Computed values

When VW2CN2 (Cm, monoclinic) (+3% (010) biaxial strain) is calculated with DFT (PBEsol), the mean atomic volume is 10.1 Å3/atom.

When δ′-Ti2N (-3% (001) biaxial strain) is calculated with GFN1-xTB (tight binding), the mean atomic volume is 12.0 Å3/atom. In experiments on unstrained Ti2N (I41/amd), the volume is 12.58 Å³/atom (diffraction).

We ran rigid-ion Morse (force field) on BaCaZr2O6 (Amm2) and found that its mean atomic volume is 14.4 Å3/atom.

We ran SevenNet-l3i5 (machine-learned potential) on TiSiO4 (Cmmm) and found that its mean atomic volume is 9.3 Å3/atom.

We ran DFT (PBEsol) on Pd3Pb2Se2 (R-3m) and found that its mean atomic volume is 20.9 Å3/atom.

We ran DFT (r2SCAN) on ScLuAl2O6 (P21/c) and found that its mean atomic volume is 11.1 Å3/atom.

We ran DFT (PBE) on Hf2Ti2C3N (R-3m, rhombohedral) (-1.5% [0001] uniaxial strain) and found that its mean atomic volume is 11.1 Å3/atom.

We ran PET-MAD-S 1.6 (machine-learned potential) on cubic Sr2MgWO6 (+3.6% (001) biaxial strain) and found that its mean atomic volume is 13.0 Å3/atom.

When YCrO3 (yttrium chromium oxide) (R3c, rhombohedral) is calculated with DFT (PBE), the mean atomic volume is 11.3 Å3/atom.

We ran MACE-MPA-0 (machine-learned potential) on Pt3NiGeSi3 (Pm, monoclinic) and found that its mean atomic volume is 14.9 Å3/atom.

When CuGaBTe4 (I-4, tetragonal) is calculated with DFT (PBE), the mean atomic volume is 26.5 Å3/atom.

When MoReS4 (molybdenum rhenium sulfide) (Cm, monoclinic) (+1% (100) biaxial strain) is calculated with PBE+D3(BJ), the mean atomic volume is 17.3 Å3/atom.

When PdAuZn2Ge2 (palladium gold zinc germanide) (R3m, rhombohedral) is calculated with DFT (PBE), the mean atomic volume is 18.9 Å3/atom.

We ran AM05 on Ni4Al2BiSb (nickel aluminum bismuth antimonide) (Pm, monoclinic) and found that its mean atomic volume is 14.7 Å3/atom.

When AgAlOSe (Pmm2, orthorhombic) (at a pressure of 0.5 GPa) is calculated with PBE+D3(BJ), the mean atomic volume is 23.3 Å3/atom.

We ran DFT-LDA on GaVO4 (gallium vanadium oxide) (Cmmm, orthorhombic) and found that its mean atomic volume is 9.6 Å3/atom.

When PtNi3Si4 (platinum nickel silicide) (Pm, monoclinic) (at a pressure of 7.5 GPa) is calculated with MS2, the mean atomic volume is 12.2 Å3/atom.

When Li6NBr3 (I4/m, tetragonal) (initial symmetry I4/m) is calculated with SevenNet-l3i5+D3(BJ) (machine-learned potential), the mean atomic volume is 16.6 Å3/atom. In experiments on Li6NBr3 (Fm-3m), the volume is 17.59 Å³/atom (diffraction).

We ran DFT (PBEsol) on InAu3O2 (Pmma) and found that its mean atomic volume is 18.6 Å3/atom.

When VSi (vanadium silicide) (F-43m, cubic) is calculated with MACE-MPA-0 (machine-learned potential), the mean atomic volume is 22.4 Å3/atom.

We ran DFT (PBEsol) on Mo2Co2NiSi4 (P3m1) (-1.5% biaxial strain in the (0001) plane) and found that its mean atomic volume is 13.2 Å3/atom.

When InS (C2/m) (-0.5% biaxial strain in the (001) plane) is calculated with revPBE+D3(BJ), the mean atomic volume is 22.5 Å3/atom. Experiment gives unstrained InS (Pnnm) a volume of 23.29 Å³/atom (diffraction).

When AgBiNb2O6 (silver bismuth niobium oxide) (Pmm2, orthorhombic) is calculated with DFT (PBE) (remark: doubtful: it relaxed to a cell whose proportions differ from the given one's by over 8%), the mean atomic volume is 13.7 Å3/atom.

We ran DFT (PBEsol) on Al (Im-3m, cubic) and found that its mean atomic volume is 16.6 Å3/atom. Experiment gives Al (Fm-3m) a volume of 16.41 Å³/atom (diffraction).

When Ga2NAs (P3m1, trigonal) is calculated with DFT (PBE), the mean atomic volume is 17.4 Å3/atom.

When Si5CGe4 (I-4m2) is calculated with DFT (PBE), the mean atomic volume is 19.2 Å3/atom.

When MgCuPCl (Pmm2, orthorhombic) (at a pressure of 3 GPa) is calculated with PET-OMAD-S (machine-learned potential), the mean atomic volume is 19.5 Å3/atom.

We ran DFT (PBEsol) on hexagonal close-packed Ni (+1.6% [1-100] uniaxial strain) and found that its mean atomic volume is 10.5 Å3/atom. As measured, unstrained Ni (Fm-3m) has a volume of 10.94 Å³/atom (diffraction).

We ran MACE-MPA-0 (machine-learned potential) on ordered In0.5Ga0.5As (Cm, monoclinic) and found that its mean atomic volume is 26.8 Å3/atom.

When naquite (FeSi) (+0.8% (001) biaxial strain) is calculated with SevenNet-l3i5 (machine-learned potential), the mean atomic volume is 11.1 Å3/atom.

When 2H-LiNbS2 (P63/mmc) (at 8 GPa) is calculated with DFT (PBEsol), the mean atomic volume is 14.3 Å3/atom. Measurements on LiNbS2 (P63/mmc) at ambient pressure find a volume of 15.49 Å³/atom (diffraction).

When TiHfCN (R3m, rhombohedral) (+3.6% [1-100] uniaxial strain) is calculated with MACE-MPA-0 (machine-learned potential), the mean atomic volume is 11.2 Å3/atom.